Simulation summary

| crystal | symmetry | observed | functional | remark | result |
|---|---|---|---|---|---|
| MoCo3 | P-6m2 | MoCo3 (P63/mmc): volume 11.69 Å³/atom (diffraction) | hybrid DFT (HSE06) | doubtful: it relaxed to a cell whose proportions differ from the given one's by over 8% | volume 13.2 Å³/atom |
| Ba$_5$BiO$_2$Sb | Cm | - | DFT (r2SCAN) | - | calculated band gap 1.29 eV |
| Lu$_6$O$_{12}$Te | R-3 | - | SevenNet-l3i5 (machine-learned potential) | - | bulk modulus 158 GPa |
| Co$_2$Mn | Fd-3m | - | TM | - | formation energy 0.05 eV/atom |